Computed values

Nb2Ti2C3N (I4/mmm) | PBEsol | theoretical band gap: 0.00 eV
M′-NdTaO4 | r2SCANh | theoretical band gap: 4.15 eV
ordered GeS0.2Se0.4Te0.4 (010) (Cm), 6.0 Å thick | PBEsol (remark: doubtful: the cell's symmetry or starting geometry may have kept it from a lower structure) | theoretical band gap: 0.38 eV
Sb2SeTe2 (R3m), sheet, 2 layers | r2SCAN | theoretical band gap: 0.50 eV; vs measured: bulk Sb2SeTe2 (alloy, R-3m): band gap 0.42 eV (98 K, FTIR)
HfSiO4 (010) (Cmmm), 13.1 Å thick | HSE06@PBE | theoretical band gap: 3.49 eV; vs measured: bulk HfSiO4 (amorphous): band gap 6.0 eV
stishovite (SiO2), (110)-oriented surface, 14.8 Å thick | SCAN | theoretical band gap: 4.65 eV; vs measured: bulk SiO2 (P42/mnm): optical gap 8.75 eV (single crystal, 290 K, optical absorption threshold)
AlSb (F-43m) | r2SCAN | theoretical band gap: 1.49 eV; vs measured: band gap 1.6 eV (300 K)
Y2LuScTa4O16 (C2) | HSE06 | theoretical band gap: 5.48 eV
Ga2TeSe (P63mc) | HSE06@PBE | theoretical band gap: 1.00 eV; vs measured: GaTe0.5Se0.5 (alloy, monoclinic, C2/m): band gap 1.8 eV (nanostructure, photoluminescence)
ordered AlP0.5Sb0.5 (R3m) | PBE0@PBE | theoretical band gap: 1.64 eV
ordered PbSnSe0.5S2.5, 2D sheet | rev-vdW-DF2 | theoretical band gap: 0.00 eV
VTaC2 (11-20) (R-3m), 7.7 Å thick | PBE | theoretical band gap: 0.00 eV